Calculated properties

compound, space group, system, functional, remark, result, measured
monoclinic TaNbO5, P21/m, biaxially strained by -1.5% in the (001) plane, PBEsol, -, strain energy E_s 6.914 meV/atom; average in-plane stress (tensile positive) -5.545 GPa, -
rhombohedral ordered Mg0.6Zn0.4O, R-3m, uniaxially strained by -1% along [1-100], SevenNet-l3i5 (machine-learned potential), -, cell volume per atom 9.8 Å^3/atom, -
orthorhombic ordered Zr0.5Ti0.5VO4, C222, "uniaxially strained by -1.5% along [100], zero transverse strain", PET-OMat-S (machine-learned potential), -, "strain energy E_s 2.270 meV/atom; uniaxial stress (+ tensile, − compressive) -4.003 GPa", -
tetragonal La2ScAlO6, P4/mmm, -, MACE-MPA-0 (machine-learned potential), without LO-TO splitting, ω_max(Γ) 727 cm^-1, -
orthorhombic LiYAgP2, Pmmm, -, PBEsol, -, cell volume per atom 16.7 Å^3/atom, -
monoclinic scandium aluminate, Cm, "uniaxially strained by -3.6% along [001], zero transverse strain", PBE, -, m_e* 0.83 m0, -
PtNiCu2, Cm, -, PBE, -, D(E) averaged from about 0.2 eV below to about 0.2 eV above E_F 0.878 states/eV per atom; avg. Fermi velocity v_F 2.757 10⁵ m/s; maximum local spin moment 0.197 μ_B, -
ZnGeN2, P3m1, -, LDA, -, cell volume per atom 11.2 Å^3/atom, ZnGeN2 (Pna21): volume 11.40 Å³/atom (diffraction)